Task: estimate the r2SCAN+U result for Sr2FeO3 (space group Immm).
Answer: bulk/shear modulus ratio 1.80, longitudinal sound velocity vL 5.94 km s⁻¹, shear sound velocity 3.36 km s⁻¹, average speed of sound 3.74 km s⁻¹, Debye temperature 451 K and minimum lattice contribution to the thermal conductivity 1.2 W/(m K)

Q: What does r2SCAN meta-GGA give for Sr2Ag4Ga3Al (space group P-4m2, No. 115) (remark: metallic, and in good metals electrons carry most of the heat)?
A: The bulk/shear modulus ratio is 2.56, the longitudinal sound velocity vL is 3.84 km s⁻¹, the shear sound velocity is 1.94 km s⁻¹, the average speed of sound is 2.18 km s⁻¹, the Debye temperature is 232 K and the minimum lattice contribution to the thermal conductivity is 0.55 W/(m K).

Q: What does r2SCAN meta-GGA give for SrMgAu4Zn2 (space group R-3m) (remark: metallic, and in good metals electrons carry most of the heat)?
A: The bulk/shear modulus ratio is 3.33, the longitudinal sound velocity vL is 3.04 km s⁻¹, the shear sound velocity is 1.41 km s⁻¹, the average speed of sound is 1.58 km s⁻¹, the Debye temperature is 174 K and the minimum lattice contribution to the thermal conductivity is 0.44 W/(m K).

Q: What does r2SCAN+rVV10 give for C6H11BrN2O (space group P-1, No. 2)?
A: The bulk/shear modulus ratio is 2.37, the longitudinal sound velocity vL is 3.47 km s⁻¹, the shear sound velocity is 1.80 km s⁻¹, the average speed of sound is 2.02 km s⁻¹, the Debye temperature is 284 K and the minimum lattice contribution to the thermal conductivity is 0.88 W/(m K).

Q: What does r2SCAN meta-GGA give for Ta3Nb2Mo2 (space group R-3m) (remark: metallic, and in good metals electrons carry most of the heat)?
A: The bulk/shear modulus ratio is 3.78, the longitudinal sound velocity vL is 4.74 km s⁻¹, the shear sound velocity is 2.10 km s⁻¹, the average speed of sound is 2.37 km s⁻¹, the Debye temperature is 272 K and the minimum lattice contribution to the thermal conductivity is 0.74 W/(m K).

Task: estimate the r2SCAN meta-GGA result for BaCaB12 (space group Fm-3m, No. 225) (remark: metallic, and in good metals electrons carry most of the heat).
Answer: bulk/shear modulus ratio 1.28, longitudinal sound velocity vL 9.55 km s⁻¹, shear sound velocity 5.91 km s⁻¹, average speed of sound 6.52 km s⁻¹, Debye temperature 882 K and minimum lattice contribution to the thermal conductivity 2.5 W/(m K)

Task: estimate the r2SCAN meta-GGA result for Au3Ge4 (space group C2/m, No. 12) (remark: metallic, and in good metals electrons carry most of the heat).
Answer: bulk/shear modulus ratio 4.31, longitudinal sound velocity vL 3.40 km s⁻¹, shear sound velocity 1.43 km s⁻¹, average speed of sound 1.62 km s⁻¹, Debye temperature 177 K and minimum lattice contribution to the thermal conductivity 0.47 W/(m K)

In experiments on TiNi (P21/m), the Debye temperature is 356.5 K (polycrystal, calorimetric, relaxation calorimetry).
Task: estimate the r2SCAN meta-GGA result for TiNi (space group P31m, No. 157) (remark: metallic, and in good metals electrons carry most of the heat).
Answer: bulk/shear modulus ratio 4.03, longitudinal sound velocity vL 5.71 km s⁻¹, shear sound velocity 2.47 km s⁻¹, average speed of sound 2.79 km s⁻¹, Debye temperature 350 K and minimum lattice contribution to the thermal conductivity 1.1 W/(m K)